formula & space group & method & result & lab value \\
\hline
tetragonal TiFeCoSi & P4$_{2}$22, no. 93 & GGA-PBEsol & theoretical density 6.955 g/cc; mean nearest-neighbour (NN) spacing 2.419 Å; lattice parameter a 5.687 Å; length of lattice vector c 5.633 Å & - \\
ZrPt2Se6 & P-31m & r2SCAN+D3(BJ) & theoretical density 7.361 g/cc; mean nearest-neighbour (NN) spacing 2.546 Å; lattice parameter a 6.306 Å; length of lattice vector c 6.257 Å; mean distance between the platinum site and the 6 closest atoms 2.528 Å & - \\
trigonal H$_{2}$Hg$_{2}$O$_{3}$ & P-3m1, no. 164 & rev-vdW-DF2 & theoretical density 8.777 g/cc; mean nearest-neighbour (NN) spacing 1.594 Å; lattice parameter a 3.597 Å; length of lattice vector c 7.620 Å; mean distance between the mercury site and the 6 closest atoms 2.425 Å & - \\
Sc3TaSn2 & P-3m1 & r²SCAN & theoretical density 7.212 g/cc; mean nearest-neighbour (NN) spacing 2.916 Å; lattice parameter a 4.935 Å; length of lattice vector c 6.039 Å; mean distance between the scandium site and the 14 closest atoms 3.238 Å & - \\
NbIrSi & F-43m & HSE & theoretical density 10.15 g/cc; mean nearest-neighbour (NN) spacing 2.553 Å; lattice parameter a 5.895 Å; mean distance between the silicon site and the 4 closest atoms 2.553 Å & - \\
GaAl3SbAs3 & P3m1 & r²SCAN & theoretical density 4.220 g/cc; mean nearest-neighbour (NN) spacing 2.486 Å; lattice parameter a 4.090 Å; length of lattice vector c 13.51 Å; mean distance between the antimony site and the 4 closest atoms 2.606 Å & - \\
trigonal V$_{2}$Sn$_{3}$S$_{2}$Se$_{8}$ & P3m1, no. 156 & r2SCAN+rVV10 & theoretical density 5.426 g/cc; mean nearest-neighbour (NN) spacing 2.599 Å; lattice parameter a 3.681 Å; length of lattice vector c 30.10 Å; mean distance between the vanadium site and the 6 closest atoms 2.530 Å & - \\
tetragonal YHfNi$_{2}$ & P4/mmm, no. 123 & r²SCAN & theoretical density 9.163 g/cc; mean nearest-neighbour (NN) spacing 2.750 Å; lattice parameter a 3.218 Å; length of lattice vector c 6.733 Å; mean distance between the nickel site and the 13 closest atoms 2.950 Å & - \\
L12 Ni3Ge & Pm-3m & r²SCAN & theoretical density 9.369 g/cc; mean nearest-neighbour (NN) spacing 2.498 Å; lattice parameter a 3.533 Å; mean distance between the Ni site and its first-shell neighbors 2.498 Å & a = 3.574 Å (polycrystal, powder X-ray diffraction) \\
orthorhombic Hf$_{2}$BAs & Cmcm, no. 63 & r²SCAN & theoretical density 11.28 g/cc; mean nearest-neighbour (NN) spacing 2.479 Å; lattice parameter a 3.640 Å; b 20.78 Å; length of lattice vector c 3.447 Å; mean distance between the Hf site and its first-shell neighbors 2.660 Å & - \\
tetragonal Nb$_{4}$VCu$_{5}$ & P4/mmm, no. 123 & r²SCAN & theoretical density 8.582 g/cc; mean nearest-neighbour (NN) spacing 2.686 Å; lattice parameter a 2.722 Å; length of lattice vector c 19.33 Å; mean distance between the copper site and the 12 closest atoms 2.727 Å & - \\
rhombohedral MgHf$_{2}$N & R3m, no. 160 & r²SCAN & theoretical density 9.581 g/cc; mean nearest-neighbour (NN) spacing 2.464 Å; lattice parameter a 3.217 Å; length of lattice vector c 22.94 Å; minimum distance from Mg to any other atom 3.182 Å & - \\